Calculated properties

## GeSb2S4 (I-4m2)
PET-MAD-S 1.6 (machine-learned potential) results
remark: without LO-TO splitting
top zone-centre optical mode: 228 1/cm

## ordered Cd0.5Zn0.5Te (P-4m2), +2.4% biaxial strain in (110), no Poisson relaxation
r²SCAN results
remark: without LO-TO splitting
top zone-centre optical mode: 158 1/cm

## ordered Sn0.375Ge0.0625Si0.5625 (R3m)
PET-MAD-S 1.6 (machine-learned potential) results
remark: without LO-TO splitting
top zone-centre optical mode: 473 1/cm

## WSnO5 (Pmm2)
MACE-MPA-0 (machine-learned potential) results
remark: without LO-TO splitting
top zone-centre optical mode: 821 1/cm

## TaZr (R-3m)
LDA results
remark: without LO-TO splitting
top zone-centre optical mode: 200 1/cm

## ScGaNAs (P3m1)
PET-MAD-S 1.6 (machine-learned potential) results
remark: without LO-TO splitting
top zone-centre optical mode: 527 1/cm

## hexagonal cesium magnesium chloride, ε_biax = -3% in the (0001) plane
LDA results
remark: without LO-TO splitting
top zone-centre optical mode: 427 1/cm

## ZnGeI4, 2D sheet
PET-OMat-S (machine-learned potential) results
remark: without LO-TO splitting
top zone-centre optical mode: 176 1/cm

## chalcopyrite copper gallium diselenide, at 6 GPa
GGA-PBE results
remark: without LO-TO splitting
top zone-centre optical mode: 267 1/cm
experimental value: CuGaSe2 (I-42d) at ambient pressure: highest zone-centre phonon = 257 cm⁻¹ (polarised infrared reflectivity)

## In2GaP3 (I-4m2), -2% biaxial strain in the (001) plane
SevenNet-0 (machine-learned potential) results
remark: without LO-TO splitting
top zone-centre optical mode: 334 1/cm

## Nb4Ti4C5 (Cm)
PET-OMat-S (machine-learned potential) results
remark: without LO-TO splitting
top zone-centre optical mode: 673 1/cm

## cubic zirconia (Fm-3m), at 12 GPa
GGA-PBE results
remark: without LO-TO splitting
top zone-centre optical mode: 585 1/cm
experimental value: ZrO2 (monoclinic, P21/c) at ambient pressure: highest zone-centre phonon = 753 cm⁻¹ (powder, Raman spectroscopy)

## sodium oxide (Pn-3m)
SevenNet-l3i5 (machine-learned potential) results
remark: without LO-TO splitting
top zone-centre optical mode: 422 1/cm

## omeiite (OsAs2) (Pnnm)
GGA-PBE results
remark: without LO-TO splitting
top zone-centre optical mode: 312 1/cm

## zinc-blende iron mononitride (F-43m), uniaxial ε_[110] = +1.6%, ε⊥ = 0
GGA-PBEsol results
remark: without LO-TO splitting
top zone-centre optical mode: 638 1/cm

## rutile tin dioxide (P42/mnm), +3.6% biaxial strain in (001), no Poisson relaxation
PET-OMat-S+D3(BJ) (machine-learned potential) results
remark: without LO-TO splitting
top zone-centre optical mode: 640 1/cm
experimental value: unstrained SnO2 (rutile, P42/mnm): highest zone-centre phonon = 782 cm⁻¹ (single crystal, B2g, Raman active)